First-principles data

tetragonal Mn6AuAlC2 [P4/mmm] was studied in r²SCAN (remark: doubtful), where its atomic volume equals 12.8 Å3/atom.
orthorhombic RbYOS [Pmm2] was studied in GGA-PBEsol, where its lattice parameter a equals 3.726 Å, its b equals 4.335 Å, its length of lattice vector c equals 6.845 Å, its mass density equals 3.341 g cm⁻³ and its mean nearest-neighbour (NN) spacing equals 2.432 Å.
trigonal YScInN3 [P3m1] was studied in r²SCAN+rVV10, where its Hill shear modulus equals 113.2 GPa, its Hill-averaged Young's modulus equals 283.4 GPa, its C11 equals 367.0 GPa, its C12 equals 113.6 GPa and its C13 equals 97.22 GPa.
Within r²SCAN+rVV10, trigonal HfMoSeTe3 [P3m1] (+2% biaxial strain in the (0001) plane) is found to have a density of states within about 0.2 eV of the Fermi energy of 0.194 states/eV per atom.
Within r²SCAN, Pt3B [Pnma] is found to have an atomic volume of 13.3 Å3/atom.
monoclinic ordered Ge0.5Si0.5O2 [C2] (-1.5% uniaxial strain along [001]) was studied in rSCAN, where its theoretical E_gap equals 4.78 eV.
In the lab, NiAl (Pm-3m) shows a bulk modulus of 158 GPa. B2 nickel monoaluminide [Pm-3m] was studied in GGA-PBE, where its compression modulus equals 159 GPa.
Within HSE06, tetragonal Sr2SnTiO6 [I4/m] is found to have a theoretical smallest direct gap of 4.474 eV.
Within PBE0@PBE, trigonal GeBi2Sb2Te7 [P3m1] (remark: doubtful: the step to a band edge, which was taken from another method's bands, may not hold here) is found to have a theoretical E_gap of 0.91 eV.
hexagonal MoRe3 [P6_3/mmc] was studied in LDA (remark: doubtful: it includes the strain energy of another functional's geometry), where its ΔHf equals 0.13 eV per atom.
Experimentally, GaAs (F-43m) has a volume of 22.59 Å³/atom (diffraction). Within PET-MAD-S 1.6 (machine-learned potential), rock-salt GaAs [Fm-3m] is found to have an atomic volume of 18.9 Å3/atom.
Within PBE+D3, rhombohedral Mg2PI [R3m] is found to have a C33 of 34.31 GPa and a C44 of 4.58 GPa.
Within r²SCAN, HfWB [P3m1] is found to have a density of states within about 0.2 eV of the Fermi energy of 0.768 states/eV per atom and a ⟨vF⟩ of 3.414 10⁵ m/s.
TaNbO5 [Pm] (+2% biaxial strain in the (001) plane) was studied in GGA-PBEsol (remark: doubtful), where its mh* (harmonic average over directions) equals 2.213 mₑ.
Within GGA-PBEsol, ScZnGaO4 [R3m] is found to have a ΔHf of -2.43 eV per atom.
Measurements on AlN (F-43m) find a highest zone-centre phonon of 646 cm⁻¹ (film, infrared spectroscopic ellipsometry). wurtzite aluminium nitride (-1.6% biaxial strain in the (0001) plane) was studied in SevenNet-l3i5 (machine-learned potential) (remark: without LO-TO splitting), where its highest Γ-point phonon frequency equals 743 cm⁻¹.